DFT results

GFN1-xTB (tight binding) gives NbMoS2Se2 (space group P3m1) (remark: without LO-TO splitting) a highest phonon wavenumber at q = 0 (without LO–TO splitting) of 356 cm⁻¹.
DFT-LDA predicts that LiHgP (space group F-43m) (under biaxial strain of +2% in the (111) plane) (remark: without LO-TO splitting) has a highest phonon wavenumber at q = 0 (without LO–TO splitting) of 274 cm⁻¹.
GGA-PBEsol predicts that rutile CoF2 (under biaxial strain of -0.8% in the (001) plane) (remark: without LO-TO splitting) has a highest phonon wavenumber at q = 0 (without LO–TO splitting) of 476 cm⁻¹.
GGA-PBEsol predicts that HfZrSe4 (space group I-4m2) (at 3 gigapascals) (remark: without LO-TO splitting) has a highest phonon wavenumber at q = 0 (without LO–TO splitting) of 223 cm⁻¹.
PET-OMat-S+D3(BJ) (machine-learned potential) gives RbOH (space group Cmcm) (under biaxial strain of +2% in the (001) plane) (remark: without LO-TO splitting) a highest phonon wavenumber at q = 0 (without LO–TO splitting) of 3715 cm⁻¹.
GGA-PBEsol predicts that ScInN2 (space group R-3m) (remark: without LO-TO splitting) has a highest phonon wavenumber at q = 0 (without LO–TO splitting) of 581 cm⁻¹.
GGA-PBEsol predicts that ThAu2 (space group P6/mmm) (at 4.5 gigapascals) (remark: without LO-TO splitting) has a highest phonon wavenumber at q = 0 (without LO–TO splitting) of 154 cm⁻¹.
GGA-PBEsol gives a sheet of HfSnS4 (remark: without LO-TO splitting) a highest phonon wavenumber at q = 0 (without LO–TO splitting) of 338 cm⁻¹.
GGA-PBEsol gives InC (space group P63/mmc) (remark: without LO-TO splitting) a highest phonon wavenumber at q = 0 (without LO–TO splitting) of 479 cm⁻¹.
rigid-ion Morse (force field) gives Cu2ZnSnO4 (space group P-3m1) (remark: without LO-TO splitting) a highest phonon wavenumber at q = 0 (without LO–TO splitting) of 1012 cm⁻¹.
MACE-MPA-0 (machine-learned potential) predicts that Co2PBr (space group P-6m2) (under biaxial strain of -0.5% in the (0001) plane) (remark: without LO-TO splitting) has a highest phonon wavenumber at q = 0 (without LO–TO splitting) of 271 cm⁻¹.
CHGNet 0.3.0 (machine-learned potential) predicts that Pb3Hg3Sb2WO14 (space group P321) (remark: without LO-TO splitting) has a highest phonon wavenumber at q = 0 (without LO–TO splitting) of 678 cm⁻¹.
SevenNet-0 (machine-learned potential) predicts that Pb2HfTiO6 (space group P4/mmm) (remark: without LO-TO splitting) has a highest phonon wavenumber at q = 0 (without LO–TO splitting) of 715 cm⁻¹.
MACE-MPA-0 (machine-learned potential) predicts that Hg2SbCl (space group R3m) (remark: without LO-TO splitting) has a highest phonon wavenumber at q = 0 (without LO–TO splitting) of 155 cm⁻¹.
MACE-MPA-0 (machine-learned potential) predicts that CaMgOS (space group R3m) (remark: without LO-TO splitting) has a highest phonon wavenumber at q = 0 (without LO–TO splitting) of 363 cm⁻¹.
GGA-PBEsol gives cassiterite (SnO2) (under biaxial strain of +2% in the (001) plane) (remark: without LO-TO splitting) a highest phonon wavenumber at q = 0 (without LO–TO splitting) of 703 cm⁻¹. Experiment gives unstrained SnO2 (rutile, P42/mnm) a highest zone-centre phonon of 779.2 cm⁻¹ (powder, Raman).
EAM (force field) gives Fe4CoPt5 (space group P4/mmm) (remark: without LO-TO splitting) a highest phonon wavenumber at q = 0 (without LO–TO splitting) of 239 cm⁻¹.
DFT-LDA predicts that TiSe2 (space group P-3m1) (cell parameters taken from SnSe2) (remark: without LO-TO splitting) has a highest phonon wavenumber at q = 0 (without LO–TO splitting) of 218 cm⁻¹.
PBE+D3(BJ) gives WSSe (space group P-6m2) (under biaxial strain of -2% in the (0001) plane) (remark: without LO-TO splitting) a highest phonon wavenumber at q = 0 (without LO–TO splitting) of 434 cm⁻¹. When WSSe (P3m1) is measured, the highest zone-centre phonon is 422 cm⁻¹ (film, 1 layer, 10 K, Raman).
vdW-DF-cx predicts that Zn2STe (space group R3m) (+2.25% uniaxial strain along [0001]) (remark: without LO-TO splitting) has a highest phonon wavenumber at q = 0 (without LO–TO splitting) of 282 cm⁻¹.
PET-OMat-S (machine-learned potential) gives ε-TiH2 (remark: without LO-TO splitting) a highest phonon wavenumber at q = 0 (without LO–TO splitting) of 1307 cm⁻¹.
EAM (force field) gives TiCoAgAl (space group P4mm) (under biaxial strain of -2.4% in the (001) plane) (remark: doubtful: it relaxed to a cell whose proportions differ from the given one's by over 8%; without LO-TO splitting) a highest phonon wavenumber at q = 0 (without LO–TO splitting) of 280 cm⁻¹.
GGA-PBEsol predicts that GeSiO4 (space group Cmmm) (under biaxial strain of +2% in the (001) plane) (remark: without LO-TO splitting) has a highest phonon wavenumber at q = 0 (without LO–TO splitting) of 841 cm⁻¹.
PET-OMat-S (machine-learned potential) predicts that hexagonal La2O2S (space group P-3m1) (-1.2% biaxial strain in the (11-20) plane) (remark: without LO-TO splitting) has a highest phonon wavenumber at q = 0 (without LO–TO splitting) of 402 cm⁻¹.
rigid-ion Morse (force field) gives MgZn4O5 (space group I-4m2) (remark: without LO-TO splitting) a highest phonon wavenumber at q = 0 (without LO–TO splitting) of 683 cm⁻¹.
MACE-MPA-0 (machine-learned potential) gives CuNi3In2 (space group P-6m2) (remark: without LO-TO splitting) a highest phonon wavenumber at q = 0 (without LO–TO splitting) of 238 cm⁻¹.
GGA-PBE gives TiSiO4 (space group P-42_1m) (remark: without LO-TO splitting) a highest phonon wavenumber at q = 0 (without LO–TO splitting) of 834 cm⁻¹.
rev-vdW-DF2 predicts that Pb2CdBr6 (space group P3m1) (remark: without LO-TO splitting) has a highest phonon wavenumber at q = 0 (without LO–TO splitting) of 156 cm⁻¹.
PET-MAD-S 1.6+D3(BJ) (machine-learned potential) predicts that sinoite (Si2N2O) (remark: without LO-TO splitting) has a highest phonon wavenumber at q = 0 (without LO–TO splitting) of 1061 cm⁻¹.
GGA-PBEsol gives ScInAlN3 (space group P3m1) (remark: without LO-TO splitting) a highest phonon wavenumber at q = 0 (without LO–TO splitting) of 662 cm⁻¹.
GGA-PBEsol predicts that SnF2 (space group Fm-3m) (remark: without LO-TO splitting) has a highest phonon wavenumber at q = 0 (without LO–TO splitting) of 233 cm⁻¹.
GGA-PBE predicts that Cd2ZnS2Se (space group Imm2) (under biaxial strain of -1.6% in the (010) plane) (remark: without LO-TO splitting) has a highest phonon wavenumber at q = 0 (without LO–TO splitting) of 286 cm⁻¹.